At the DFT (LDA) level, Si4 Ta1 W1 (space group Cmmm, orthorhombic) shows a density of states within about 0.2 eV of the Fermi level of 0.235 states/eV per atom.
At the DFT-r2SCAN level, Pd1 Pt1 Si2 (space group Pmc2$_{1}$, orthorhombic) shows a lattice constant a of 3.534 Å, a lattice constant b of 6.044 Å, a lattice constant c of 5.601 Å, a density of 9.929 g/cm³, a mean distance to the nearest neighbour of 2.429 Å and a shortest distance from Pd to its first shell of neighbours of 2.446 Å.
At the DFT-PBE level, B6 Cr3 Y4 (space group R$\bar{3}$m, rhombohedral) shows a net magnetic moment of 0.00 μB per atom.
According to GW (G₀W₀@PBE), Br1 Cd1 Hg1 P1 (space group Pmm2, orthorhombic) (P = 8 GPa) has a computed band gap of 2.14 eV.
At the DFT-r2SCAN level, C2 Hf1 Nb1 (space group P4/mmm, tetragonal) shows a lowest optical phonon at the zone centre (negative if imaginary) of 187.2 cm⁻¹.
According to DFT-PBEsol, α-plumbous fluoride ((010) plane strained biaxially by +1%) has a computed band gap of 4.25 eV. When unstrained PbF2 (CaF2 type, Fm-3m) is measured, the band gap is 5.0 eV (approximate).
According to PET-OMat-S (machine-learned potential), Bi4 Cr1 Eu2 Mn1 (space group Imm2, orthorhombic) has a lowest optical phonon at the zone centre (negative if imaginary) of 40.83 cm⁻¹.
At the GFN1-xTB (tight binding) level, a sheet of Nb1 S1 Se1 (in-plane uniaxial ε = +1.5%, ⊥ shortest lattice translation) shows a computed band gap of 0.00 eV.
According to DFT-PBEsol, MgCdZn2Te4 (space group Pm) has a mean electron effective mass of 0.09 electron masses.
At the DFT-PBEsol level, Mg1 O2 Zn1 (space group P3m1, trigonal) ((0001) plane strained biaxially by +1%) shows a hole mass (harmonic mean over directions) of 0.891 m_e, an energy relative to the unstrained cell of 1.341 meV/atom and a mean in-plane stress, positive in tension of 1.901 GPa.
According to GFN1-xTB (tight binding), GaN (gallium mononitride) (space group Fmm2, orthorhombic) (P = 1.5 GPa) (remark: doubtful: it relaxed to a cell whose proportions differ from the given one's by over 8%; without LO-TO splitting) has a highest zone-center phonon frequency of 530 cm⁻¹. Experimentally, GaN (F-43m) at ambient pressure has a highest zone-centre phonon of 552 cm⁻¹.
According to DFT-PBEsol, Si2 Ta1 Ti1 (space group P$\bar{6}$m2, hexagonal) has a density of states within about 0.2 eV of the Fermi level of 0.419 states/eV per atom, a mean Fermi velocity of 6.582 10⁵ m/s, a shear modulus (Hill average) of 65.75 GPa, a Young's modulus (Hill average) of 174.7 GPa, an elastic constant C11 of 204.4 GPa and an elastic constant C12 of 146.3 GPa.
According to MACE-MPA-0 (machine-learned potential), Ge1 Si2 Sn1 (space group R3m, rhombohedral) has a volume of 24.4 Å³ per atom.
At the PET-OMat-S+D3(BJ) (machine-learned potential) level, Mo1 S4 W1 (space group P$\bar{6}$m2, hexagonal) (+1% biaxial (0001) strain at constant perpendicular cell length) shows a lowest optical phonon at the zone centre (negative if imaginary) of 25.01 cm⁻¹.
According to DFT-r2SCAN, Co1 F6 In1 Rb1 (space group Imma, orthorhombic) has a net magnetic moment of 0.00 μB per atom.
According to DFT-PBE, Ba2ZnS3 (space group Pnma) (-1.5% biaxial strain in the (001) plane) has a lattice constant a of 11.98 Å, a lattice constant b of 4.194 Å, a lattice constant c of 12.89 Å, a density of 4.472 g/cm³, a mean distance to the nearest neighbour of 2.638 Å and a shortest distance from Zn to its first shell of neighbours of 2.335 Å. In experiments on Ba2ZnS3 (Pnma), a = 12.05, b = 4.21, c = 12.65 Å (diffraction, on the paper's own axes). In experiments on unstrained Ba2ZnS3 (orthorhombic, Pnma), the density is 4.5 g/cm³ (experimental).